{"formula": "Ga2NP", "sg": "P-4m2", "case": "-3.6% uniaxial strain along [100], other dimensions held", "xc": "PBE", "lowest optical phonon at the zone centre (negative if imaginary) [cm⁻¹]": 125.5}
{"formula": "GaAlCO", "sg": "No. 156", "case": "+3.6% uniaxial strain along [0001], other dimensions held", "xc": "PBEsol", "mean distance to the nearest neighbour [Å]": 1.947, "shortest distance from C to its first shell of neighbours [Å]": 1.932, "longest distance from C to its first shell of neighbours [Å]": 1.950}
{"formula": "KLiTe2", "sg": "P63/mmc", "case": "at 1.5 GPa", "xc": "HSE06", "computed band gap [eV]": 0.60}
{"formula": "W3NbGeSi7", "sg": "No. 44", "xc": "PBE", "remark": "doubtful: it includes the strain energy of another functional's geometry", "formation energy [eV per atom]": -0.32}
{"formula": "La2RuAlO6", "sg": "No. 87", "case": "-0.5% biaxial strain in the (001) plane", "xc": "SevenNet-0 (machine-learned potential)", "volume [Å³ per atom]": 11.9}
{"formula": "K3ScF6", "sg": "No. 225", "case": "on the lattice of K3GaF6", "xc": "PBEsol", "mean electron effective mass [electron masses]": 0.57}
{"formula": "YSc6InN8", "sg": "No. 12", "case": "+1.5% biaxial strain in the (001) plane", "xc": "PBEsol", "lattice constant a [Å]": 10.34, "lattice constant b [Å]": 4.631, "lattice constant c [Å]": 9.022, "density [g/cm³]": 5.045, "mean distance to the nearest neighbour [Å]": 2.233, "shortest distance from Y to its first shell of neighbours [Å]": 2.279}
{"formula": "LiCuBr2", "sg": "No. 31", "case": "on the lattice of LiCuCl2", "xc": "HSEsol", "computed smallest direct gap [eV]": 3.026}
{"formula": "PtNi3Al4", "sg": "No. 146", "case": "at 6 GPa", "xc": "PBEsol", "volume [Å³ per atom]": 12.3}
{"formula": "Ta2Nb4CN2", "sg": "No. 5", "xc": "PET-OMat-S (machine-learned potential)", "volume [Å³ per atom]": 13.8}
{"formula": "HfZrTi2O8", "sg": "C222", "case": "-1.5% biaxial strain in the (001) plane", "xc": "PBEsol+U", "energy relative to the unstrained cell [meV/atom]": 3.528, "mean in-plane stress, positive in tension [GPa]": -2.960}
{"formula": "LaAgLi", "sg": "No. 187", "xc": "PBE", "volume [Å³ per atom]": 24.9}
{"formula": "iridium diselenide (IrSe2)", "sg": "No. 205", "xc": "PET-OMAD-S (machine-learned potential)", "lowest optical phonon at the zone centre (negative if imaginary) [cm⁻¹]": 79.84}
{"formula": "SnGeO4", "sg": "Cmmm", "case": "+3% uniaxial strain along [100]", "xc": "PBEsol", "longest distance from Ge to its first shell of neighbours [Å]": 1.942, "mean transverse strain [%]": -0.469}
{"formula": "Fe6CuSn4", "sg": "No. 166", "xc": "r2SCAN", "net magnetic moment [μB per atom]": 1.30}
{"formula": "Sn5C3", "sg": "No. 215", "xc": "PBE", "density of states within about 0.2 eV of the Fermi level [states/eV per atom]": 0.225}
{"formula": "CoNiSn2", "sg": "Pnnm", "xc": "PET-OMat-S (machine-learned potential)", "formation energy [eV per atom]": -0.14}
{"formula": "Na4HgP2", "sg": "No. 166", "xc": "PBEsol", "remark": "without LO-TO splitting", "highest zone-center phonon frequency [cm⁻¹]": 339, "lab value": "highest zone-centre phonon 350 cm⁻¹ (powder, far-infrared absorption)"}
{"formula": "zinc telluride (ZnTe)", "xc": "PBEsol+U", "volume [Å³ per atom]": 27.4, "lab value": "volume 28.22 Å³/atom (diffraction)"}
{"formula": "PtFe", "sg": "No. 166", "xc": "MACE-MPA-0 (machine-learned potential)", "formation energy [eV per atom]": -0.13, "lab value": "PtFe (P4/mmm): formation enthalpy -46 kJ/mol (high-temperature direct synthesis calorimetry)"}
{"formula": "SnSiO4", "sg": "C2", "xc": "PBEsol", "formation energy [eV per atom]": -2.10}
{"formula": "InAlSb2", "sg": "No. 156", "xc": "PBEsol", "remark": "without LO-TO splitting", "highest zone-center phonon frequency [cm⁻¹]": 305}
{"formula": "Ca2H2ClBr", "sg": "No. 99", "case": "-1% biaxial strain in the (001) plane", "xc": "optB88-vdW", "volume [Å³ per atom]": 17.9}
{"formula": "V3MoNi8", "sg": "No. 12", "case": "+2.4% shear strain between [001] and [010]", "xc": "MACE-MPA-0 (machine-learned potential)", "energy relative to the unstrained cell [meV/atom]": 2.742, "shear stress [GPa]": 3.114}
{"formula": "Ca2Ir2O5", "sg": "No. 55", "xc": "r2SCAN", "formation energy [eV per atom]": -1.75}
{"formula": "HfZr", "sg": "No. 187", "xc": "PET-OMAD-S (machine-learned potential)", "lowest optical phonon at the zone centre (negative if imaginary) [cm⁻¹]": 77.40}
{"formula": "WMo2VTe8", "sg": "No. 6", "xc": "r2SCAN+rVV10", "remark": "doubtful: it includes the strain energy of another functional's geometry", "formation energy [eV per atom]": -0.26}
{"formula": "GaGe2SbTe5", "sg": "No. 156", "xc": "rVV10", "lattice constant a [Å]": 4.276, "lattice constant c [Å]": 17.02, "density [g/cm³]": 6.005, "mean distance to the nearest neighbour [Å]": 2.967, "shortest distance from Ge to its first shell of neighbours [Å]": 2.964, "longest distance from Ge to its first shell of neighbours [Å]": 3.088}
{"formula": "tetragonal strontium stannate", "xc": "PBEsol", "formation energy [eV per atom]": -2.32}
{"formula": "BaSrZrHfO6", "sg": "Pmmm", "xc": "PBEsol", "density [g/cm³]": 6.893, "mean distance to the nearest neighbour [Å]": 2.236, "lattice constant a [Å]": 4.142, "lattice constant b [Å]": 5.860, "lattice constant c [Å]": 5.863, "mean distance from the Hf site to its 6 nearest neighbours [Å]": 2.065}
{"formula": "Co2RhNiP2", "sg": "No. 189", "case": "at 10 GPa", "xc": "r2SCAN", "largest spin moment on one atom [μB]": 0.687}
{"formula": "Zr2Ti3N5", "sg": "No. 166", "case": "-0.5% biaxial strain in the (0001) plane", "xc": "PW91", "computed band gap [eV]": 0.00}